Calculated properties

* potassium tetrachloroplatinate [P4/mmm]: DFT-PBEsol (remark: without LO-TO splitting) highest optical phonon frequency at Γ 335 cm-1 [experiment: highest zone-centre phonon = 333 cm⁻¹ (vibrational spectroscopy)]
* AlGaSb2 [R3m], biaxially strained by +1.2% in the (0001) plane: HSE06@PBE calculated minimum vertical band gap 0.568 eV
* GeSiO4 [Cmmm], +2% uniaxial strain along [001], other dimensions held: PET-OMat-S (machine-learned potential) strain energy E_s 6.158 meV atom⁻¹, σ_uniaxial (tensile > 0) 10.77 GPa
* Bi2HfSrSb4 [P4/mmm], external pressure of 4 GPa: revPBE (remark: doubtful: the k-mesh, or the interpolation on it, may be too coarse) total density of states (TDOS) at E_F 0.735 states/eV per atom
* Ga3P2Sb [P3m1]: PET-OMAD-S (machine-learned potential) mean atomic volume 22.7 Å3/atom
* VAlY2O7 [Cm]: SCAN (remark: doubtful: it includes the strain energy of another functional's geometry) E_form -3.44 eV per atom
* Ga4TeSeS2 [P3m1]: r²SCAN+rVV10 conduction-band effective mass 0.16 mₑ
* InGaNAs [P3m1]: PBE+D3 calculated bandgap 0.00 eV
* GeSi7 [R3], biaxially strained by +0.8% in the (0001) plane: optB88-vdW (remark: doubtful) DOS near E_F (about ±0.2 eV) 0.092 states/eV per atom
* AuAgO2 [P-3m1]: MACE-MPA-0 (machine-learned potential) (remark: without LO-TO splitting) highest optical phonon frequency at Γ 337 cm-1
* Ti2IrPtSi4 [Pm], +0.5% uniaxial strain along [010]: DFT-PBE longest Ti bond length in the first coordination shell 2.797 angstrom, average lateral strain -0.169 %
* W2MoReS8 [P3m1], -2.4% biaxial strain in the (0001) plane: PBE+D3(BJ) DOS near E_F (about ±0.4 eV) 0.217 states/eV per atom, strain energy E_s 14.28 meV atom⁻¹, average in-plane stress (σ_xx + σ_yy)/2 (tensile > 0) -5.950 GPa
* HfAsI [P3m1], biaxially strained by -1% in the (0001) plane: GLLB-SC calculated minimum vertical band gap 2.392 eV
* Ti2MnCdO6 [R3]: LDA+U total magnetic moment per atom 0.50 μB/atom
* Sn2GeSiO6 [R3]: DFT-PBEsol mean atomic volume 14.1 Å3/atom
* gallium telluride, two-dimensional crystal: PW91 lowest zone-center optical phonon frequency (negative if imaginary) 43.57 cm-1
* 1T-HfS2 [P-3m1], +2% biaxial strain in the (0001) plane: GW (G₀W₀@PBE) calculated minimum vertical band gap 2.971 eV
* Sn3Ge4Si3 [Cm]: vdW-DF-C09 mean atomic volume 25.9 Å3/atom
* ZnMgGe2O6 [R3]: DFT-PBEsol Hill-averaged shear modulus G_H 81.33 GPa, Young's modulus (Voigt–Reuss–Hill average) 211.9 GPa, elastic constant C11 355.2 GPa, elastic constant C12 147.5 GPa, elastic constant C13 90.59 GPa
* Al2Y3BN6 [P3m1]: PET-OMAD-S (machine-learned potential) mean atomic volume 13.4 Å3/atom
* Ru3Co3MoW [P-6m2], external pressure of 10 GPa: DFT-PBE DOS near E_F (about ±0.2 eV) 0.772 states/eV per atom
* MgHgZnS3 [P3m1]: MACE-MPA-0 (machine-learned potential) mean atomic volume 23.5 Å3/atom
* Sc2TiLa3O9 [Cmmm]: WC mean atomic volume 12.8 Å3/atom
* Ti2HfSr3O9 [P4/mmm]: r²SCAN0 calculated minimum vertical band gap 4.600 eV
* hexagonal zinc telluride [P63mc]: DFT-PBEsol Hill-averaged shear modulus G_H 23.71 GPa, Young's modulus (Voigt–Reuss–Hill average) 61.49 GPa, elastic constant C11 84.59 GPa, elastic constant C12 37.64 GPa, elastic constant C13 27.33 GPa [experiment: ZnTe (F-43m): shear modulus = 23.5 GPa, Young's modulus = 61.1 GPa]
* hafnium silicate [Cmmm], uniaxial strain ε = +0.75% along [001]: HSE06@PBE calculated minimum vertical band gap 3.734 eV
* AlIn4P5 [Imm2], (100)-plane biaxial strain: -2.4%, cell clamped out of plane: HSE06@PBE calculated minimum vertical band gap 1.818 eV [experiment: Al0.2In0.8P (P63mc): band gap = 1.8 eV (nanostructure, 300 K, broad cathodoluminescence peak assigned to the shell)]
* ferroelectric orthorhombic hafnium oxide, uniaxial strain ε = +2% along [100]: DFT-PBE length of lattice vector a 5.373 angstrom, unit-cell edge length b 5.022 angstrom, c-axis lattice parameter 5.067 angstrom, ρ 10.23 g cm⁻³, mean NN distance 2.063 angstrom, shortest Hf–neighbor distance in the first coordination shell 2.036 angstrom [experiment: unstrained HfO2 (phase not stated): density = 10.108 g/cm³ (X-ray diffraction)]
* SbB3N4 [Pmm2], keeping the AlB3N4 lattice: PBE+D3(BJ) DOS near E_F (about ±0.2 eV) 0.302 states/eV per atom
* Ga3AlPSb3 [P3m1]: DFT (LDA) (remark: doubtful: it includes the strain energy of another functional's geometry) E_form -0.12 eV per atom
* ReMoTe4 [P-6m2], external pressure of 4 GPa: rev-vdW-DF2 length of lattice vector a 3.495 angstrom, c-axis lattice parameter 13.31 angstrom, ρ 9.351 g cm⁻³, mean NN distance 2.710 angstrom, shortest Mo–neighbor distance in the first coordination shell 2.720 angstrom, longest Mo bond length in the first coordination shell 2.720 angstrom
* Fe2MnLi3O6 [C2/m]: PBE+U mean atomic volume 9.4 Å3/atom